DFT results

Compound	Symmetry	System	Method	Remark	Result	observed
KNi₂In₉	P6/mmm	-	PBEsol	-	N(E) within ~0.4 eV of EF 0.342 states/eV per atom	-
AgO4I	I-42m	S substituting for I, 1 in 4	LDA	doubtful: it includes the strain energy of another functional's geometry	energy of substitution -5.57 eV	-
BaAlSi	P6̄m2	-	LDA	-	N(E) within ~0.4 eV of EF 0.564 states/eV per atom	-
ZnSiN₂	R3m	(112̄0) surface plane, 9.3-Å-thick slab	HSE06@PBE	-	calculated direct band gap 2.478 eV	-
NbSiC₂	P6₃mc	(112̄0) surface plane, 8.0-Å-thick slab	PBE	-	surface energy γ 1.67 J/m²	-
blue gold (AuIn₂)	-	(110) surface plane, 9.2-Å-thick slab	PBEsol	-	mean nearest-neighbor separation 2.822 angstrom; film thickness measured between the outermost atomic centers 7.261 angstrom; smallest interatomic separation 2.785 angstrom	-
Ag₅Pb₂O₆	P3̄1m	Al_Pb, 16.7% Al doping	PBE	-	lattice parameter a 5.937 angstrom; cell length c 6.452 angstrom; average distance from the dopant site to its 6 nearest neighbors 1.983 angstrom; per-atom volume change ΔV/V0 -4.645 %	-
fcc La	Fm3̄m	(001) surface plane, 7.7-Å-thick slab	r²SCAN+D3(BJ)	-	N(E) within ~0.2 eV of EF 1.324 states/eV per atom	-
Al₆C₃SeS₂	-	(101̄0) surface slab, thickness ≈ 10 Å, indexed as {11-20} in the underlying hexagonal cell, Ga substituted for the outermost Al	PBE	-	E_vac − E_VBM 4.93 eV	-
cubic PdSe₂	-	-	PBE+rVV10L	-	N(E) within ~0.4 eV of EF 0.565 states/eV per atom	-
2H-TaS2	P63/mmc	sheet, 2 layers	PBE+D3(BJ)	-	workfunction 5.96 eV	TaS2 (P63/mmc): work function 5.6 eV
HfSTe	-	neutral V_Hf in a sheet, 36 atoms per supercell, pure elements as reference	PBE	-	E_form 4.31 eV	-
CaBe₂Ge₂	P4/nmm	Hf_Ca, 1/8 substitution	MACE-MPA-0 (machine-learned potential)	-	energy of substitution 1.30 eV	-
Li₄AlGa₃O₈	P1	-	r²SCAN+rVV10	doubtful: it includes the strain energy of another functional's geometry	mixing enthalpy with respect to Pna21 LiGaO₂ and Pna21 LiAlO₂ 1.831 meV per atom	-
RuNi2Si6	Immm	(110) surface, 6.3 Å film	RPBE	-	workfunction 4.84 eV	-
Sr2CuO3	Immm	-	PBE	-	lattice parameter a 3.546 angstrom; b-axis lattice constant 3.974 angstrom; cell length c 12.66 angstrom	a = 12.709, b = 3.914, c = 3.499 Å (orthorhombic, linear Cu-O chains, powder X-ray diffraction, on the paper's own axes)
HfTiBr₅Cl₃	P1	-	PET-MAD-S 1.6+D3(BJ) (machine-learned potential)	-	B0 13 GPa	-
SrTiO3	R3m	-	PBE	-	volume per atom 12.3 A^3/atom	SrTiO3 (Pm-3m): volume 11.85 Å³/atom (diffraction)
InAlSe₂	-	two-dimensional structure	r2SCAN	doubtful	electron affinity χ 4.33 eV	-
LaPt₂Zn	P6₃/mmc	In_Zn (site 1 of 3), 1/6 substitution	PBE	doubtful: it includes the strain energy of another functional's geometry	energy of substitution 0.66 eV	-
NbC	F4̄3m	-	PET-MAD-S 1.6 (machine-learned potential)	-	formation energy per atom -0.14 eV atom⁻¹	NbC (Fm-3m): formation enthalpy -138.9 kJ/mol (298 K)
Ni3AgCu2Sn2	Cmmm	neutral Sn vacancy (site 1 of 2), 32-atom cell, from the pure elements	r2SCAN	-	E_form 1.89 eV	-
Nb2Si3C5	Imm2	-	vdW-DF-cx	doubtful: it includes the strain energy of another functional's geometry	formation energy per atom 0.16 eV atom⁻¹	-
LaCuOS	P4/nmm	As_S, 1/8 substitution	r2SCAN	-	lattice parameter a 3.984 angstrom; cell length c 8.594 angstrom; average distance from the dopant site to its 4 nearest neighbors 2.411 angstrom; per-atom volume change ΔV/V0 1.165 %	-
hexagonal LiO	-	-	rSCAN	-	calculated band gap 2.58 eV	optical gap 3.0 eV (powder, 295 K, UV/Vis diffuse reflectance)
InAlSb₂	R3m	(112̄0) surface plane, 4.5-Å-thick slab	PBEsol	-	electron affinity χ 3.78 eV	-
SnGe₃Si₂N₈	Pm	neutral V_N (site 5 of 8), 28 atoms per supercell, pure elements as reference	PBE	doubtful: it includes the strain energy of another functional's geometry	E_form 5.07 eV	-
Cd4Se3Te	Cm	Sb substituting for Cd (site 1 of 4), 12.5% Sb	PBE	-	lattice parameter a 16.58 angstrom; b-axis lattice constant 4.504 angstrom; cell length c 7.843 angstrom; average distance from the dopant site to its 4 nearest neighbors 2.907 angstrom; per-atom volume change ΔV/V0 2.712 %	-
HgZnS₂	P3m1	Ag_Hg (site 1 of 2), 1/8 substitution	PBE+D4	doubtful: the moment doesn't fit the electron count, so bands are partly filled on this k-mesh	total spin moment per cell 0.554 Bohr magnetons; largest local magnetic moment (spin contribution) 0.107 Bohr magnetons	-
zinc-blende CdTe	F-43m	(110) surface, 11.4 Å film	revPBE	-	E_vac − E_VBM 5.13 eV	ionisation energy 5.8 eV ((110) face)
HfZrSe₄	R3̄m	-	PBEsol	-	volume per atom 21.1 A^3/atom	-
VSSe	P3m1	two-dimensional structure, 2-layer slab	PBEsol	-	N(E) within ~0.2 eV of EF 0.812 states/eV per atom	-